| Compound | Space group | System | Method | Remark | Theoretical band gap [eV] | expt. |
|---|---|---|---|---|---|---|
| rhombohedral LiNbSe3 | R3c, #161 | - | r2SCAN meta-GGA | - | 0.88 | - |
| monoclinic IrAl | Pm, #6 | - | DFT-LDA | - | 0.00 | - |
| orthorhombic NbInPb | Cmcm, #63 | - | HSE06 hybrid DFT | - | 0.00 | - |
| ottemannite (Sn2S3) | Pnma, #62 | - | r2SCAN meta-GGA | - | 1.02 | band gap 1.15 eV (powder, optical measurement) |
| tetragonal Zr2Ge | I4/mcm, #140 | - | LAK | - | 0.00 | - |
| tetragonal Ru2CuAl | P4/mmm, #123 | - | AM05 | - | 0.00 | - |
| orthorhombic Ag2CdPbS2Se2 | Fmm2, #42 | - | HISS | doubtful | 0.65 | - |
| CaTl2GeSe4 | I-42m | on the lattice of CaTl2SiSe4 | r2SCAN meta-GGA | - | 1.11 | - |
| WHfTiO6 | P1 | - | r2SCANh | doubtful | 1.54 | - |
| tetragonal YTaO4 | P4/nbm, #125 | - | r2SCAN meta-GGA | - | 4.75 | YTaO4 (phase not stated): optical gap 5.2 eV (luminescence excitation spectrum) |
| tetragonal GdScCu2O2Te2 | P4mm, #99 | - | TASK | - | 1.07 | - |
| tetragonal Nb2RhSi2 | P4/mbm, #127 | - | WC | - | 0.00 | - |